When Ti₅Ru₆W [Cmmm, no. 65] is calculated with r²SCAN, the D_calc is 9.849 g/cm^3, the average nearest-neighbour interatomic distance is 2.655 Å, the lattice parameter a is 4.342 Å, the b-axis length is 13.02 Å, the c-axis lattice parameter is 6.139 Å and the average Ti-site bond length (8 nearest neighbors) is 2.658 Å. When AlNiF₆ [R3̄, no. 148] is calculated with r²SCAN, the D_calc is 3.831 g/cm^3, the average nearest-neighbour interatomic distance is 1.817 Å, the lattice parameter a is 4.842 Å, the c-axis lattice parameter is 12.79 Å and the average Ni-site bond length (6 nearest neighbors) is 1.896 Å. We ran r²SCAN on MgPb₃O [Pm3̄m, no. 221] and found that its D_calc is 8.774 g/cm^3, its average nearest-neighbour interatomic distance is 2.709 Å, its lattice parameter a is 5.004 Å and its average Pb-site bond length (2 nearest neighbors) is 2.502 Å. We ran GGA-PBEsol on Mn₂YP₂ [I4/mmm, no. 139] and found that its D_calc is 6.220 g/cm^3, its average nearest-neighbour interatomic distance is 2.369 Å, its lattice parameter a is 3.828 Å, its c-axis lattice parameter is 9.500 Å and its average P-site bond length (5 nearest neighbors) is 2.276 Å. We ran GGA-PBEsol on HgLi₂SiS₃Se [Cm, no. 8] and found that its D_calc is 4.124 g/cm^3, its average nearest-neighbour interatomic distance is 2.270 Å, its lattice parameter a is 7.846 Å, its b-axis length is 7.752 Å, its c-axis lattice parameter is 6.743 Å and its angle β between the conventional lattice vectors a and c is 124.9 deg. We ran r²SCAN on Co₂YB₂ [Fddd, no. 70] and found that its D_calc is 6.382 g/cm^3, its average nearest-neighbour interatomic distance is 2.113 Å, its lattice parameter a is 5.595 Å, its b-axis length is 8.655 Å, its c-axis lattice parameter is 9.818 Å and its average Co-site bond length (4 nearest neighbors) is 1.969 Å. When AlGaBAs₂P [P2₁, no. 4] is calculated with HSE, the D_calc is 4.269 g/cm^3 and the average nearest-neighbour interatomic distance is 2.242 Å. We ran r²SCAN on Pb2NbIrO6 [P4/mmm] (P4/mmm order with 67% unlike pairs) and found that its D_calc is 10.15 g/cm^3 and its average nearest-neighbour interatomic distance is 2.152 Å. When SnGe3C6 [R3m] is calculated with r²SCAN, the D_calc is 5.681 g/cm^3, the average nearest-neighbour interatomic distance is 1.826 Å, the lattice parameter a is 2.946 Å, the c-axis lattice parameter is 47.67 Å and the average C-site bond length (4 nearest neighbors) is 1.804 Å. When MnSe₅F [P1, no. 1] is calculated with rev-vdW-DF2, the D_calc is 4.701 g/cm^3, the average nearest-neighbour interatomic distance is 2.318 Å, the lattice parameter a is 4.238 Å, the b-axis length is 5.064 Å, the c-axis lattice parameter is 8.469 Å and the average Se-site bond length (first coordination sphere) is 2.399 Å. When VWGe [P4/nmm] is calculated with r²SCAN, the D_calc is 11.12 g/cm^3, the average nearest-neighbour interatomic distance is 2.532 Å, the lattice parameter a is 3.676 Å, the c-axis lattice parameter is 6.794 Å and the average V-site bond length (5 nearest neighbors) is 2.591 Å. We ran r²SCAN on PbSnMo₆ [P4/mmm, no. 123] and found that its D_calc is 11.04 g/cm^3, its average nearest-neighbour interatomic distance is 2.796 Å, its lattice parameter a is 4.468 Å, its c-axis lattice parameter is 6.796 Å and its average Pb-site bond length (8 nearest neighbors) is 2.829 Å. We ran GGA-PBEsol on Al₆PtCo [R3m, no. 160] and found that its D_calc is 5.762 g/cm^3, its average nearest-neighbour interatomic distance is 2.650 Å, its lattice parameter a is 2.816 Å, its c-axis lattice parameter is 52.36 Å and its average Pt-site bond length (12 nearest neighbors) is 2.712 Å. We ran rev-vdW-DF2 on mitrofanovite Pt₃Te₄ and found that its D_calc is 10.97 g/cm^3, its average nearest-neighbour interatomic distance is 2.730 Å, its lattice parameter a is 3.950 Å, its c-axis lattice parameter is 36.82 Å and its average Pt-site bond length (6 nearest neighbors) is 2.759 Å. As measured, it has a = 3.988, c = 35.39 Å (diffraction). We ran r2SCAN+D3(BJ) on Zr₃WS₄Se₂Te₂ [P3m1, no. 156] and found that its D_calc is 5.842 g/cm^3, its average nearest-neighbour interatomic distance is 2.630 Å, its lattice parameter a is 3.539 Å, its c-axis lattice parameter is 52.36 Å and its average Zr-site bond length (6 nearest neighbors) is 2.702 Å. We ran r²SCAN on CrW₄TaN₆ [P6̄m2, no. 187] and found that its D_calc is 14.15 g/cm^3, its average nearest-neighbour interatomic distance is 2.171 Å, its lattice parameter a is 2.889 Å, its c-axis lattice parameter is 17.08 Å and its average Cr-site bond length (6 nearest neighbors) is 2.233 Å. When Pb₂Bi₂O₇ [Fd3̄m, no. 227] is calculated with HSE, the D_calc is 9.795 g/cm^3, the average nearest-neighbour interatomic distance is 2.207 Å, the lattice parameter a is 10.86 Å and the average Pb-site bond length (6 nearest neighbors) is 2.153 Å. We ran GGA-PBEsol on AlRh₃Gd₂ [R3̄m, no. 166] and found that its D_calc is 10.29 g/cm^3, its average nearest-neighbour interatomic distance is 2.640 Å, its lattice parameter a is 5.582 Å, its c-axis lattice parameter is 11.67 Å and its average Gd-site bond length (16 nearest neighbors) is 3.153 Å. When MnRbSb [P4/nmm, no. 129] is calculated with rev-vdW-DF2, the D_calc is 4.817 g/cm^3, the average nearest-neighbour interatomic distance is 3.027 Å, the lattice parameter a is 4.609 Å, the c-axis lattice parameter is 8.511 Å and the average Sb-site bond length (4 nearest neighbors) is 2.749 Å. Measurements on it find a = 4.733, c = 8.464 Å (diffraction). When YCsS₂ [P6₃/mmc, no. 194] is calculated with GGA-PBEsol, the D_calc is 4.259 g/cm^3, the average nearest-neighbour interatomic distance is 2.914 Å, the lattice parameter a is 4.034 Å and the average Y-site bond length (6 nearest neighbors) is 2.748 Å. When CrW₂TiN₄ [P6̄m2, no. 187] is calculated with r²SCAN, the D_calc is 11.12 g/cm^3 and the average nearest-neighbour interatomic distance is 2.141 Å. When Mg₅S₂SeTe₂ [Cm, no. 8] is calculated with HSE, the D_calc is 3.159 g/cm^3, the average nearest-neighbour interatomic distance is 2.536 Å, the lattice parameter a is 14.13 Å, the b-axis length is 4.269 Å, the c-axis lattice parameter is 10.46 Å and the angle β between the conventional lattice vectors a and c is 120.0 deg. When Y3Ru2Pb [P4/mmm] is calculated with GGA-PBEsol, the D_calc is 8.547 g/cm^3, the average nearest-neighbour interatomic distance is 2.969 Å, the lattice parameter a is 3.369 Å, the c-axis lattice parameter is 11.57 Å and the average Pb-site bond length (14 nearest neighbors) is 3.498 Å. We ran GGA-PBEsol on Fe₃Pt₄Co [I4/mmm, no. 139] (remark: not the ground state; doubtful) and found that its D_calc is 15.71 g/cm^3, its average nearest-neighbour interatomic distance is 2.648 Å, its lattice parameter a is 3.783 Å, its c-axis lattice parameter is 14.87 Å and its average Fe-site bond length (12 nearest neighbors) is 2.661 Å. We ran r²SCAN on Ni₆HfAs [P4/mmm, no. 123] and found that its D_calc is 10.60 g/cm^3, its average nearest-neighbour interatomic distance is 2.517 Å, its lattice parameter a is 3.632 Å, its c-axis lattice parameter is 7.192 Å and its average Hf-site bond length (12 nearest neighbors) is 2.599 Å. When Zn₂CdO₃ [P3m1, no. 156] is calculated with r²SCAN, the D_calc is 6.077 g/cm^3, the average nearest-neighbour interatomic distance is 1.996 Å, the lattice parameter a is 3.316 Å, the c-axis lattice parameter is 8.355 Å and the average Cd-site bond length (4 nearest neighbors) is 2.171 Å. We ran GGA-PBEsol on InZnAuSe₃ [Cm, no. 8] and found that its D_calc is 6.672 g/cm^3, its average nearest-neighbour interatomic distance is 2.486 Å, its lattice parameter a is 13.74 Å, its b-axis length is 4.173 Å, its c-axis lattice parameter is 5.902 Å and its angle β between the conventional lattice vectors a and c is 115.4 deg. We ran r²SCAN on TlGeTe₃ [P2₁/m, no. 11] (external pressure of 0.5 GPa) (remark: doubtful: the cells may differ in a second way, such as a distortion that only some of them made, so their differences needn't come from the stated change) and found that its D_calc is 7.163 g/cm^3, its average nearest-neighbour interatomic distance is 3.004 Å, its shortest Te nearest-neighbour distance is 2.863 Å, its longest Te bond length in the first coordination shell is 3.665 Å and its relative volume change is -3.828 %. When ordered Cr₂In₀.₅Ga₀.₅ [P4/nmm, no. 129] is calculated with r²SCAN (remark: doubtful: the cells may be in different spin or electronic states, so their differences needn't come from the stated change), the D_calc is 7.687 g/cm^3, the average nearest-neighbour interatomic distance is 2.558 Å, the lattice parameter a is 3.074 Å, the c-axis lattice parameter is 17.95 Å and the average In-site bond length (14 nearest neighbors) is 2.917 Å. We ran r²SCAN on AgY₂Mg [Ima2, no. 46] and found that its D_calc is 4.972 g/cm^3, its average nearest-neighbour interatomic distance is 3.071 Å, its lattice parameter a is 7.373 Å, its b-axis length is 7.836 Å and its c-axis lattice parameter is 14.33 Å. We ran r²SCAN on Pt₃PdLa₄Si₄ [P1, no. 1] (P1 site ordering) and found that its D_calc is 8.452 g/cm^3, its average nearest-neighbour interatomic distance is 2.694 Å, its lattice parameter a is 7.904 Å, its b-axis length is 8.553 Å and its c-axis lattice parameter is 8.554 Å. When MnPdRhFe [I4̄m2, no. 119] is calculated with GGA-PBEsol, the D_calc is 10.08 g/cm^3, the average nearest-neighbour interatomic distance is 2.617 Å, the lattice parameter a is 3.865 Å, the c-axis lattice parameter is 7.062 Å and the average Rh-site bond length (12 nearest neighbors) is 2.656 Å.